First-principles data

## SmSI-type HfNCl, ε_biax = +1% in the (0001) plane
PBE+D3(BJ) results
remark: without LO-TO splitting
highest zone-center phonon frequency: 616 cm-1
experiment: unstrained HfNCl (R-3m): highest zone-centre phonon 633 cm⁻¹ (Raman spectroscopy)